DFT results

Task: estimate the DD-PBE0 result for ordered Cd0.625Hg0.125Zn0.25S in P3m1, trigonal.
Answer: calculated band gap 1.9 eV

Q: What does DD-r2SCANH+SOC give for B1 PbSe (ε_biax = +1% in the (110) plane, all other strains zero)?
A: The calculated band gap is 0.2 eV.
In experiments on unstrained PbSe (cubic, Fm-3m), the band gap is 0.27 eV (300 K).

Q: What does M06-SX give for monoclinic Cu2GeS3 in Cc (+1.5% biaxial strain in the (010) plane)?
A: The calculated band gap is 1.4 eV.
In experiments on unstrained Cu2GeS3 (Cc), the band gap is 1.65 eV (powder, 295 K, quantum-efficiency edge).

Q: What does evGW@r2SCAN give for AlGaS2Se in Cm, monoclinic (uniaxial strain ε = -1.2% along [010])?
A: The calculated band gap is 3.8 eV.

Q: What does HSE03 give for IrGa in P63/mmc?
A: The calculated band gap is 0.0 eV.

Q: What does WC give for Pb3S2Te in P-3m1?
A: The calculated band gap is 0.3 eV.

Q: What does LDA give for LaSiZn in P-6m2, hexagonal ((0001) in-plane biaxial strain of +1%)?
A: The calculated band gap is 0.0 eV.

Task: estimate the r2SCAN-L result for GeSc3Se2 in Immm, orthorhombic.
Answer: calculated band gap 0.0 eV

Task: estimate the GW (G0W0@HSE06) result for InGa3P4 in P-43m (on the lattice of InGa3As4).
Answer: calculated band gap 1.5 eV

Task: estimate the r2SCAN+rVV10 result for Hf3Zr3Rh4Cu2 in I4/mmm.
Answer: calculated band gap 0.0 eV

Task: estimate the HSE06+D3(BJ) result for 3R-MoSSe in R3m (at 4 GPa).
Answer: calculated band gap 0.9 eV
In the lab, MoSSe (P3m1) shows an optical gap of 1.78 eV (film, 1 layer, 0 K, photoluminescence of the neutral exciton).

Task: estimate the GGA-PBEsol result for ordered Zn0.4Cd0.6Te in I-4m2, tetragonal.
Answer: calculated band gap 0.8 eV
Experimentally, Zn0.4Cd0.6Te (alloy, F-43m) has a band gap of 1.84 eV (film, 4.5 K, exciton photoluminescence plus binding energy).

Q: What does HSE give for MgCd2Hg2Se5 in I-4m2 (-1.2% uniaxial strain along [110])?
A: The calculated band gap is 0.9 eV.

Task: estimate the HSE result for Mg2LaCu2 in I4/mmm (on the lattice of Mg2LaPt2).
Answer: calculated band gap 0.0 eV

Task: estimate the HISS result for HfZrNbN3 in P63mc.
Answer: calculated band gap 0.0 eV

Task: estimate the WC result for Zr2TaRh in P4/mmm (on the lattice of Ti2TaRh).
Answer: calculated band gap 0.0 eV

Q: What does GW (G0W0@PBEsol) give for Ruddlesden-Popper Ba2O4Sn in I4/mmm, tetragonal?
A: The calculated band gap is 4.3 eV.

Task: estimate the HISS+SOC result for C5NbSi3Ta in P3m1, trigonal (at p = 1.5 GPa).
Answer: calculated band gap 0.0 eV

Q: What does HSE give for Ru3Ti4W in I4/mmm, tetragonal?
A: The calculated band gap is 0.0 eV.

Task: estimate the GGA-PBEsol result for Al2CoCuNi in P3m1, trigonal.
Answer: calculated band gap 0.0 eV

Q: What does HSE give for CCaFO3Rb in P-6m2, hexagonal (with the lattice vectors of RbSrCO3F)?
A: The calculated band gap is 5.8 eV.

Task: estimate the HSE06+D3 result for O4Sn3Zn in Amm2, orthorhombic ((001) in-plane biaxial strain of -2%).
Answer: calculated band gap 1.1 eV

Task: estimate the evGW0@r2SCAN result for ordered ScAl0.5Ga0.5WO6 in P-3, trigonal.
Answer: calculated band gap 4.1 eV

Task: estimate the HSE result for BaCu2 in Cmmm, orthorhombic.
Answer: calculated band gap 0.0 eV

Q: What does LDA give for CGe2Si4Sn in Pm, monoclinic ((001) in-plane biaxial strain of -1%)?
A: The calculated band gap is 0.0 eV.

Task: estimate the HSE result for In2NP4Sc3 in Cm, monoclinic.
Answer: calculated band gap 0.0 eV

Task: estimate the r²SCAN result for Ir2ZnZr in P4/mmm, tetragonal ((110) in-plane biaxial strain of -0.75%).
Answer: calculated band gap 0.0 eV

Q: What does B1WC give for Bi2O2S in Pnnm, orthorhombic (at p = 16 GPa)?
A: The calculated band gap is 1.5 eV.

Q: What does TM give for BeTe3Zn2 in P3m1, trigonal (at p = 1.5 GPa)?
A: The calculated band gap is 1.9 eV.

Task: estimate the HSE result for Hf6Mo2Pd3W in Cmmm, orthorhombic.
Answer: calculated band gap 0.0 eV

Q: What does r2SCAN+rVV10 give for ordered HfPtSe3.5Te0.5 in P3m1, trigonal (remark: doubtful: the gap is so narrow that the bands may be crossed or inverted)?
A: The calculated band gap is 0.1 eV.

Q: What does HSE give for AlB4N5 in I-4m2?
A: The calculated band gap is 4.7 eV.